BaMg₂P₂ in P3̄m1 by PBE+D3(BJ) => formation energy per atom -0.94 eV per atom
Ti₃TaAl₈ in Imm2, +1% isotropic strain within the (010) plane by DFT (PBEsol) => N(E) within ~0.4 eV of EF 0.480 states/eV per atom, total energy per atom referenced to zero strain 2.160 meV per atom, mean in-plane stress (negative in compression) 2.299 GPa
Co₂NiCu₂ in R3m, -1.5% isotropic strain within the (0001) plane by DFT-LDA => N(E) within ~0.2 eV of EF 0.743 states/eV per atom, spin polarization P close to the Fermi level -53.00 %, maximum atom-resolved spin moment 1.635 μ_B
MgAl₂SiO₆ in P6̄m2 by DFT (PBE) => mass per unit volume 3.413 g cm⁻³, average nearest-neighbor distance 1.802 Å, unit-cell parameter a 3.121 Å, mean Al-site bond distance (CN = 3) 1.888 Å
Ta₃NbCr₂N₆ in Pm, FM state by DFT (PBE) => formation energy per atom -0.79 eV per atom
K₂SnGeCl₆ in P4/mmm by DFT (PBEsol) => unit-cell parameter a 5.331 Å, lattice parameter c 10.67 Å, mass per unit volume 2.641 g cm⁻³, average nearest-neighbor distance 2.825 Å, shortest center-to-vertex distance in the Cl coordination polyhedron 2.560 Å, longest Cl–neighbour distance in the first coordination sphere 2.773 Å
TaNbC2 in P4/mmm by MACE-MPA-0 (machine-learned potential) => C44 165.3 GPa, Voigt-Reuss-Hill Poisson ratio ν_VRH 0.268, longitudinal sound velocity vl (polycrystalline) 7.577 km/s, polycrystalline transverse sound velocity 4.268 km/s, elastic Debye temperature θD 629.7 K
WMoO6 in P21/m, +1.5% biaxial strain in the (001) plane by HSE06@PBE => theoretical Eg (direct) 3.848 eV
Zn₂SSe in P4̄m2 by DFT (PBEsol) => mass per unit volume 4.840 g cm⁻³, average nearest-neighbor distance 2.359 Å, unit-cell parameter a 3.885 Å, lattice parameter c 5.494 Å, closest interatomic contact involving zinc 2.338 Å
W₂MoSi₆ in C2/m by DFT (PBE) => cell volume per atom 13.6 Å^3/atom
Co2Pd2Si3Ge in Pm by DFT (PBE) => mean Co-site bond distance (CN = 10) 2.600 Å
Se₂MoO₉ in Cmmm, under 3 GPa pressure by DFT (PBEsol) (remark: doubtful) => N(E) within ~0.4 eV of EF 0.237 states/eV per atom
GaIn₃O₆ in R3 by r2SCAN meta-GGA => cell volume per atom 11.9 Å^3/atom
Ta₃SbN₄O₄ in Cm by DFT (PBEsol) (remark: doubtful) => electron effective mass m* 0.94 m_e
GaAs in P6₃/mmc, in the unit cell of AlAs by DFT (PBEsol) (remark: without LO-TO splitting) => highest optical phonon frequency at Γ 206 cm-1; vs lab value: unstrained GaAs (F-43m): highest zone-centre phonon 269.1 cm⁻¹ (polycrystal, 295 K, micro-Raman)
GaB₄N₅ in R3m by GFN1-xTB (tight binding) => directional harmonic mean hole mass ⟨1/mh*⟩⁻¹ 2.777 m_e
Mo₂SeTe₃ in P6̄m2, (0001) biaxial strain, ε∥ = -3%, ε⊥ = 0 by rev-vdW-DF2 => average nearest-neighbor distance 2.652 Å, shortest center-to-vertex distance in the Mo coordination polyhedron 2.544 Å, longest Mo–neighbour distance in the first coordination sphere 2.712 Å
1T-TiTe₂ by PBE+D3(BJ) => N(E) within ~0.2 eV of EF 0.472 states/eV per atom, avg. Fermi velocity vF 4.565 10⁵ m/s
Zn₅S₃Te₂ in R3m by DFT (PBEsol) => cell volume per atom 22.5 Å^3/atom
In2ClI in Amm2 by LDA (VWN) => theoretical VBM–CBM gap 1.04 eV
RuIrNiSi₆ in I4mm, under 4.5 GPa pressure by DFT (PBEsol) => N(E) within ~0.2 eV of EF 0.407 states/eV per atom
Mg₆S₅Te in P3m1 by MACE-MPA-0 (machine-learned potential) => min. optical phonon freq. at Γ (imag. as negative) 30.95 cm-1
WMoN₂ in P3m1, +1% strain along [112̄0], no Poisson relaxation by DFT (PBE) => average nearest-neighbor distance 1.999 Å, shortest center-to-vertex distance in the Mo coordination polyhedron 2.009 Å, longest Mo–neighbour distance in the first coordination sphere 2.065 Å
K₂AgGaH₆ in Fm3̄m, under 6 GPa pressure by PBE+D3(BJ) => theoretical VBM–CBM gap 0.00 eV
Bi₂FeAlO₆ in R3̄, -1% isotropic strain within the (0001) plane by r2SCAN meta-GGA => maximum atom-resolved spin moment 4.113 μ_B
GaAlPSb in Cm, on the lattice of GaAlAsSb by DFT (PBE) => theoretical Eg (direct) 0.293 eV
Ti₂NbN₃ in C2/m by DFT-LDA => shortest center-to-vertex distance in the N coordination polyhedron 2.071 Å, longest N–neighbour distance in the first coordination sphere 2.152 Å
1T-HfS₂ in P3̄m1, +3% isotropic strain within the (0001) plane by GW (G₀W₀@PBE) => theoretical Eg (direct) 2.852 eV
tetragonal ZrO₂ by PET-OMAD-S (machine-learned potential) => cell volume per atom 11.1 Å^3/atom; vs lab value: volume 11.16 Å³/atom (diffraction)
Heusler TiFe₂Sn by r2SCAN meta-GGA => unit-cell parameter a 5.995 Å, mass per unit volume 8.580 g cm⁻³, average nearest-neighbor distance 2.596 Å, shortest center-to-vertex distance in the Ti coordination polyhedron 2.596 Å, longest Ti–neighbour distance in the first coordination sphere 2.596 Å; vs lab value: a = 6.063 Å (powder, 295 K)
Sr₂LaTaN₄ in C2/m by LAK => theoretical VBM–CBM gap 0.67 eV
Ga₄SeS₃, 2D sheet by r2SCAN meta-GGA => unit-cell parameter a 3.645 Å, lattice parameter b 6.305 Å, average nearest-neighbor distance 2.353 Å, height difference Δz between the highest and lowest atoms 4.701 Å, shortest center-to-vertex distance in the S coordination polyhedron 2.327 Å, longest S–neighbour distance in the first coordination sphere 2.350 Å